LDA gives PbSiC₂ in P3̄m1, no. 164 (at the lattice parameters of GeSiC₂) an average DOS within approximately ±0.2 eV of the Fermi level of 0.397 states/eV per atom.

GGA-PBE gives Nb8AsP7 in C2 (+0.5% uniaxial strain along [100]) a longest As bond length in the first coordination shell of 2.604 Å and an average strain perpendicular to the loading direction of -0.111 %.

HSE06@PBE gives CdZn2S3 in Imm2 (+1% biaxial strain in the (100) plane, other dimensions held) a theoretical E_gap of 2.45 eV.

Stillinger-Weber (force field) predicts that CdHg₂ZnS₄ in Cm, no. 8 (+3% shear deformation between [010] and [100]) has a strain energy per atom of 1.452 meV atom⁻¹ and a τ of 0.654 GPa.

GGA-PBEsol predicts that B20 NiSi in P2₁3, no. 198 (+2% uniaxial deformation along [001], cell otherwise fixed) has an average DOS within approximately ±0.2 eV of the Fermi level of 0.339 states/eV per atom, a strain energy per atom of 3.167 meV atom⁻¹ and a σ (uniaxial, tension positive) of 4.559 GPa.

PET-OMat-S (machine-learned potential) predicts that TiVO4 in I-4m2 (+2.4% biaxial strain in the (001) plane) has a volume of 11.8 Å³ per atom.

LDA gives a free-standing 2D crystal of BiSbSe₃ (biaxial strain ε∥ = +2.4%) (remark: doubtful) an ionization potential (IP) of 6.08 eV.

PET-OMAD-S (machine-learned potential) predicts that Mg₃ZnO₄ in P3m1, no. 156 ((112̄0)-plane biaxial strain: -3%) has a strain energy per atom of 9.127 meV atom⁻¹ and a mean in-plane normal stress in the tension-positive convention of -3.740 GPa.

GGA-PBE gives B₃As₂Sb in Imm2, no. 44 (Imm2-ordered) an a of 3.513 Å, a unit-cell parameter b of 10.54 Å, a c of 4.978 Å, a D_calc of 5.478 g/cm3 and a ⟨dNN⟩ of 2.112 Å.

LDA predicts that TiNb in Cmmm has a volume of 16.4 Å³ per atom.

vdW-DF predicts that RbAu4Ga6 in P-6m2 has an average DOS within approximately ±0.4 eV of the Fermi level of 0.307 states/eV per atom.

GGA-PBE gives Pd₃Rh₃SbBi₅ in Cm, no. 8 (uniaxial strain ε = +1.2% along [010]) a longest Rh bond length in the first coordination shell of 2.927 Å and an average strain perpendicular to the loading direction of -0.454 %.

Stillinger-Weber (force field) predicts that Cd₅S₂Se₂Te in I4̄m2, no. 119 (uniaxial strain ε = -1.5% along [001]) has a volume of 27.5 Å³ per atom.

AM05 gives AgLi₃H₈N₄ in I4̄, no. 82 ((001)-plane biaxial strain: -1.5%) an effective mass of electrons of 0.51 m0.

GGA-PBEsol gives AgCuAl2 in P3m1 an average DOS within approximately ±0.2 eV of the Fermi level of 0.273 states/eV per atom, an average band velocity magnitude at EF of 8.479 10⁵ m/s, an intraband plasma frequency ωp (isotropic average) of 6.798 eV, an unscreened plasma energy in the basal plane of 6.842 eV, a c-axis Drude plasma frequency of 6.708 eV and a ⟨ρλ⟩ (orientational average) of 11.01 10⁻¹⁶ Ω m².

optB88-vdW predicts that rocksalt ZrN in Fm3̄m, no. 225 has an elastic modulus C44 of 114.2 GPa, a Poisson's ratio (Hill) of 0.259, a longitudinal sound velocity vl (polycrystalline) of 7.931 km s⁻¹, a polycrystalline shear wave velocity of 4.523 km s⁻¹ and a Debye temperature ΘD from the average sound velocity of 648.8 K. When it is measured, the C44 is 138 GPa (rock salt), the Poisson's ratio is 0.26 and the Debye temperature is 515 K (B1, calorimetric, computed per mole of metal atoms, not per mole of all atoms, low-temperature specific heat).